First-principles data

Al5CuTi2 (space group Cmmm, No. 65) | DFT (PBEsol) (remark: without LO-TO splitting) | top optical phonon: 388 cm⁻¹
CuHf2ZrN (space group P4/mmm, No. 123) | PET-OMAD-S (machine-learned potential) (remark: without LO-TO splitting) | top optical phonon: 632 cm⁻¹
Na2CdCl4 (space group Cmmm) | r2SCAN+D3(BJ) (remark: without LO-TO splitting) | top optical phonon: 228 cm⁻¹
HfLiNO (space group Pmmn, No. 59) | DFT (PBEsol) (remark: without LO-TO splitting) | top optical phonon: 626 cm⁻¹
T′-phase lanthanum copper oxide, -1.5% biaxial strain in the (100) plane | CHGNet 0.3.0 (machine-learned potential) (remark: without LO-TO splitting) | top optical phonon: 443 cm⁻¹ [experimental value: unstrained La2CuO4 (Cmce): highest zone-centre phonon = 684 cm⁻¹ (10 K, infrared reflectance with Kramers-Kronig analysis)]
SrAg2Se2 (space group P-3m1), on the lattice of SrAg2S2 | r2SCAN meta-GGA (remark: without LO-TO splitting) | top optical phonon: 189 cm⁻¹
GaInTe2 (space group P3m1, No. 156) | rVV10 (remark: without LO-TO splitting) | top optical phonon: 229 cm⁻¹
stannite CZGeSe, +5.4% shear strain between [001] and [100] | CHGNet 0.3.0+D3(BJ) (machine-learned potential) (remark: without LO-TO splitting) | top optical phonon: 203 cm⁻¹
HfGaAl2 (space group I4/mmm) | HSE06 hybrid DFT (remark: without LO-TO splitting) | top optical phonon: 308 cm⁻¹
AlGa3Sb4 (space group Amm2, No. 38), +1.2% uniaxial strain along [001] | SOGGA (remark: without LO-TO splitting) | top optical phonon: 325 cm⁻¹
AgCu2Br4 (space group I-4), on the lattice of AgCu2I4 | GFN1-xTB (tight binding) (remark: without LO-TO splitting) | top optical phonon: 194 cm⁻¹
L12 TaCo3 (space group Pm-3m), -0.75% biaxial strain in the (001) plane | EAM (force field) (remark: without LO-TO splitting) | top optical phonon: 290 cm⁻¹
TlPbI3 (space group R-3) | HISS (remark: without LO-TO splitting) | top optical phonon: 97 cm⁻¹
BiIn2SbS6 (space group Pmn21, No. 31), +1.5% biaxial strain in the (100) plane, other dimensions held | MACE-MPA-0 (machine-learned potential) (remark: without LO-TO splitting) | top optical phonon: 332 cm⁻¹
CaBi2S3O (space group Cm) | HSE06 hybrid DFT (remark: without LO-TO splitting) | top optical phonon: 403 cm⁻¹
kesterite-type ZnCu2GeTe4, -0.5% biaxial strain in the (110) plane | PET-OMat-S (machine-learned potential) (remark: without LO-TO splitting) | top optical phonon: 205 cm⁻¹
B2 RuAl (space group Pm-3m), -0.75% biaxial strain in the (110) plane | HSE06 hybrid DFT (remark: without LO-TO splitting) | top optical phonon: 333 cm⁻¹
TiAgCuFr2S4 (space group C222, No. 21) | DFT (PBEsol) (remark: without LO-TO splitting) | top optical phonon: 420 cm⁻¹
Al2VF4 (space group I4/mmm, No. 139) | HSE06 hybrid DFT (remark: without LO-TO splitting) | top optical phonon: 634 cm⁻¹
SnCaBa (space group P4/nmm, No. 129) | PET-OMat-S (machine-learned potential) (remark: without LO-TO splitting) | top optical phonon: 183 cm⁻¹
CdAlPSe (space group R3m) | GAM (remark: without LO-TO splitting) | top optical phonon: 370 cm⁻¹
AgZr2Si (space group P4/mmm, No. 123) | DFT (PBEsol) (remark: without LO-TO splitting) | top optical phonon: 348 cm⁻¹
Ga2AgLiS4 (space group I-42m, No. 121) | DFT (PBEsol) (remark: without LO-TO splitting) | top optical phonon: 407 cm⁻¹
Cu3ScMg2 (space group P4/mmm, No. 123) | r2SCAN meta-GGA (remark: without LO-TO splitting) | top optical phonon: 270 cm⁻¹